[DFT-r2SCAN] BaPdGa3 [Cmcm]: 300 K resistivity of 8-nm-wide square nanowires calculated with the r²SCAN functional = 41.1 μΩ cm
[DFT-r2SCAN] LiZnGa [P63/mmc]: formation energy per atom = -0.23 eV atom⁻¹
[r2SCAN+rVV10] tetragonal MgRb2Cl4 [I4/mmm, tetragonal]: atomic volume = 28.2 Å³ per atom
[r2SCAN+rVV10] Ba2SeS3 [P1]: magnetic moment = 0.00 μB per atom
[DFT-r2SCAN] Ni4BeB4 [P-4m2]: atomic volume = 8.0 Å³ per atom
[a thermal average over PBEsol's bands (fitted to HSE06's, with spin-orbit coupling)] CsAuS [Cmcm], carriers: holes: conductivity effective mass of holes from the HSE06 band structure = 1.095 m0
[DFT-r2SCAN] rhombohedral LiNaSb2Te4 [R-3m, rhombohedral]: volumetric mass density = 5.38 g/cm3, ΔE vs. competing phases = 15 meV per atom, atomization energy per atom = 2.62 eV atom⁻¹
[r2SCAN with independent particles and HSE06's gap, at 589 nm] hexagonal AlYO3: refractive index at 589 nm = 1.86; vs measured: AlYO3 (Pnma): refractive index = 1.95 (298 K, Ce-activated)
[DFT-r2SCAN] orthorhombic GaRbGe2O6 [C2221, orthorhombic]: magnetic moment = 0.00 μB per atom
[phonons alone in r2SCAN, at 300 K] NaCaNi2N2 [P-4m2]: mean free path of conduction electrons at 300 K with the r2SCAN meta-GGA = 40.9 nm
[DFT-HSE06] cubic ordered TlBr0.5Cl0.5 [Fm-3m, cubic]: calculated direct band gap = 2.52 eV, calculated band gap in the presence of spin-orbit coupling = 1.93 eV
[DFT-r2SCAN] hexagonal TiBH [P63/mmc, hexagonal]: volumetric mass density = 4.23 g/cm3, ΔE vs. competing phases = 18 meV per atom, atomization energy per atom = 5.22 eV atom⁻¹, density of states at the Fermi energy = 0.17 per eV per atom
[DFT-r2SCAN] trigonal MgH2 [P-3m1, trigonal]: atomic volume = 12.0 Å³ per atom; vs measured: MgH2 (P42/mnm): volume = 10.27 Å³/atom (diffraction)
[DFT-PBEsol] hexagonal Zn3Cu2Ca [P6/mmm, hexagonal]: phonon-limited resistivity along the most conductive direction at 300 K = 6.59 μΩ cm, maximum-to-minimum directional resistivity ratio = 1.65, 300 K nanowire resistivity for a square cross section 8 nm on a side = 12.9 μΩ cm
[DFT-r2SCAN] tetragonal Ta2Ti3Sb [P4/mmm, tetragonal]: atomic volume = 17.9 Å³ per atom
[DFT-r2SCAN] tetragonal Sc2Yb [I4/mmm, tetragonal]: largest local moment = 0.19 μ_B, saturation magnetisation μ_0M_s = 0.06 T, abs(P(EF)) = 32 %, energy advantage of parallel spin alignment over the best alternative arrangement = 4.5 meV per magnetic atom
[r2SCAN+rVV10] trigonal Al5Cu8Re2 [P-3m1, trigonal]: ωp (maximum over directions) = 5.42 eV, plasma frequency anisotropy (ωp,max − ωp,min) = 1.31 eV
[DFT-r2SCAN] T2-Al2MgC2: volumetric mass density = 2.98 g/cm3, ΔE vs. competing phases = -35 meV per atom, atomization energy per atom = 5.01 eV atom⁻¹
[r2SCAN+rVV10, for the best-conducting or the mean polarisation] NaBa2N [P-3m1]: energy of the lowest-lying plasmon mode for the most conducting or the mean polarization = 1.66 eV
[DFT-PBEsol] Zr2PdH2 [I4/mmm]: electron-phonon-coupling-weighted log-average phonon energy = 12.6 meV, defect-free London length λL = 51 nm, intrinsic coherence length ξ0 = 173 nm, superconducting gap variation over the Fermi surface = 47 %, λ⟨ω²⟩ = 902 meV²
[r2SCAN+rVV10] tetragonal TiAg2Cs2S4 [P42/mcm, tetragonal]: formation energy per atom = -1.20 eV atom⁻¹
[DFT-r2SCAN] tetragonal Al3AuY [I4mm, tetragonal]: magnetic moment = 0.00 μB per atom
[r2SCAN+rVV10] Hg2CdTe2I2 [I212121], temperature: 300: r2SCAN Boltzmann-transport lattice thermal conductivity κl along the best-conducting direction at 300 K = 0.25 W/mK, lowest directional κL at 300 K (r2SCAN, phonon BTE) = 0.19 W/mK, ratio of κL in the most conductive direction to that in the least conductive at 300 K (Boltzmann transport, r²SCAN) = 1.32, lattice contribution to the thermal conductivity at 300 K (directional average, single isotope per element, r2SCAN + BTE) = 0.22 W/mK, mean relative phonon linewidth at 300 K (dispersion-corrected r2SCAN) = 6.4 %, wave-like tunneling fraction of the lattice thermal conductivity at 300 K from r2SCAN with van der Waals corrections = 36 %
[r2SCAN+rVV10] SbBr3 [R-3]: atomic volume = 35.2 Å³ per atom; vs measured: SbBr3 (P212121): volume = 34.39 Å³/atom (diffraction)
[DFT-r2SCAN] KNi3Bi5 [P6/mmm]: formation energy per atom = -0.08 eV atom⁻¹
[GW (G0W0@r2SCAN)] orthorhombic ScLaS3 [Cmcm, orthorhombic], start: r²SCAN: calculated VBM–CBM gap = 1.72 eV
[DFT-r2SCAN] hexagonal InAuMg [P-62m, hexagonal]: width of the spectral range with hyperbolic behavior = 0.00 eV, chroma = 1, L* colour parameter = 89, CIELAB red–green component = 0.00, CIE 1976 colour parameter b* = -1, lowest principal plasma energy = 6.40 eV
[r2SCAN+rVV10, for one domain at 0 K] LiI [P63mc]: unsigned longitudinal piezoelectric modulus d in the c direction = 14.6 pC/N
[DFT-r2SCAN] orthorhombic B2O3 [Fdd2, orthorhombic]: calculated VBM–CBM gap = 6.36 eV; vs measured: B2O3 (phase not stated): band gap = 9.0 eV
[DFT-HSE06] monoclinic TiMgAc2O6 [P21/m, monoclinic]: calculated direct band gap = 4.34 eV
[r2SCAN, from the optical spectrum] orthorhombic SnPtSc [Pnma, orthorhombic]: intraband plasma frequency = 3.89 eV
[DFT-r2SCAN] 2H-WSe2 (remark: without LO-TO splitting): ω_max(Γ) = 308 cm-1; vs measured: highest zone-centre phonon = 310 cm⁻¹ (resonant Raman scattering)